Simulation summary

- rhombohedral Bi (R-3m), at 3 GPa: PBE lattice constant a 4.519 Å, lattice constant c 11.52 Å, density 10.22 g/cm³, mean distance to the nearest neighbour 3.084 Å, shortest distance from Bi to its first shell of neighbours 3.084 Å, longest distance from Bi to its first shell of neighbours 3.084 Å; vs experiment: Bi (A7, R-3m) at ambient pressure: density = 9.8 g/cm³ (293 K); Bi (α, R-3m) at ambient pressure: a = 4.546, c = 11.862 Å (298 K, hexagonal cell, average of several determinations)
- AuB3As3 (Pm): SCAN density of states within about 0.2 eV of the Fermi level 0.209 states/eV per atom
- AgSn2SbBr8 (No. 99): LDA (remark: doubtful: it includes the strain energy of another functional's geometry) formation energy -0.67 eV per atom
- Zr2FeNi3 (No. 166): PBEsol density 8.505 g/cm³, mean distance to the nearest neighbour 2.561 Å, lattice constant a 4.842 Å, lattice constant c 11.95 Å, mean distance from the Ni site to its 12 nearest neighbours 2.638 Å
- NaBa2Ni3O6 (No. 69): PBE+U formation energy -1.76 eV per atom
- SnBiSbTe4, sheet: revPBE electron affinity 4.23 eV
- CdHgSe2 (No. 156): HSE06 calculated band gap 0.56 eV
- AgLiTa2S6 (Cmmm): r2SCAN volume 20.1 Å³ per atom
- rock salt TlBr: r2SCAN calculated smallest direct gap 2.511 eV; vs experiment: TlBr (Pm-3m): smallest direct gap = 3.02 eV
- AuAg2Bi2 (No. 64), (100)-plane biaxial strain: +1.2%: r2SCAN (remark: doubtful) density of states within about 0.2 eV of the Fermi level 0.407 states/eV per atom
- MnN (No. 119): PET-OMat-S (machine-learned potential) volume 10.0 Å³ per atom
- WMo3S2Te6 (No. 44), -1.5% strain applied along the [100] axis: PBE calculated smallest direct gap 0.553 eV
- ZrTaCSi (No. 160): r2SCAN density of states within about 0.2 eV of the Fermi level 0.660 states/eV per atom, mean Fermi velocity 3.937 10⁵ m/s
- Bi2S3, sheet, +2% biaxial strain in its plane: r2SCAN calculated smallest direct gap 1.694 eV
- SiGe (No. 8), biaxially strained by +1.6% in the (010) plane, cell otherwise fixed: PBE energy relative to the unstrained cell 6.378 meV/atom, mean in-plane stress, positive in tension 2.807 GPa
- GeSi7 (No. 38), -0.5% strain applied along the [001] axis: CHGNet 0.3.0 (machine-learned potential) (remark: without LO-TO splitting) highest zone-center phonon 396 cm⁻¹
- WMoTe4 (No. 187): HSE06@PBE calculated band gap 1.11 eV
- InTe (No. 187): LDA volume 34.0 Å³ per atom; vs experiment: InTe (Fm-3m): volume = 29.22 Å³/atom (diffraction)
- SrCaMn4O8 (Immm): PBE+U volume 13.6 Å³ per atom
- IrCo2Ni (No. 123), under an applied pressure of 16 GPa: r2SCAN (remark: doubtful; without LO-TO splitting) highest zone-center phonon 281 cm⁻¹
- In2GeSiO7 (No. 8), biaxially strained by +1.6% in the (100) plane, cell otherwise fixed: PBEsol calculated band gap 2.19 eV
- wurtzite GaAs (No. 186), under an applied pressure of 0.5 GPa: GFN1-xTB (tight binding) (remark: without LO-TO splitting) highest zone-center phonon 220 cm⁻¹; vs experiment: GaAs (P63mc): highest zone-centre phonon = 267 cm⁻¹ (nanostructure, Raman scattering at room temperature)
- spinel Si3N4: GLLB-SC calculated smallest direct gap 5.807 eV; vs experiment: band gap = 4.8 eV (cubic spinel, powder, soft X-ray absorption and emission spectroscopy)
- TaW7N8 (No. 42), in the unit cell of TaNb7N8: PBEsol density of states within about 0.4 eV of the Fermi level 0.502 states/eV per atom
- CuPt-ordered InGaSb2 (No. 160), biaxially strained by -2.4% in the (0001) plane, cell otherwise fixed: PBE lowest optical phonon at the zone centre (negative if imaginary) 33.30 cm⁻¹
- Al2SeS, sheet: PBE (remark: without LO-TO splitting) highest zone-center phonon 466 cm⁻¹
- K3TaO8 (No. 121), (001)-plane biaxial strain: -0.75%: r2SCAN (remark: doubtful: two programs disagree under PBEsol) hole mass (harmonic mean over directions) 3.825 m_e
- MnVNP (No. 9), (001)-plane biaxial strain: -0.8%: LDA energy relative to the unstrained cell 1.123 meV/atom, mean in-plane stress, positive in tension -2.057 GPa
- MgZnO2 (No. 8), (100)-plane biaxial strain: -1%: r2SCAN electron effective mass 0.30 electron masses
- PbBrI, 2D sheet: PBEsol (remark: doubtful) electron affinity 4.12 eV
- Ba3HfTi2O9 (Pmm2), +1.6% uniaxial strain along [010], other dimensions held: r2SCAN electron effective mass 0.88 electron masses
- LaMn2SbBi (No. 156): LDA magnetic moment 0.03 μB per atom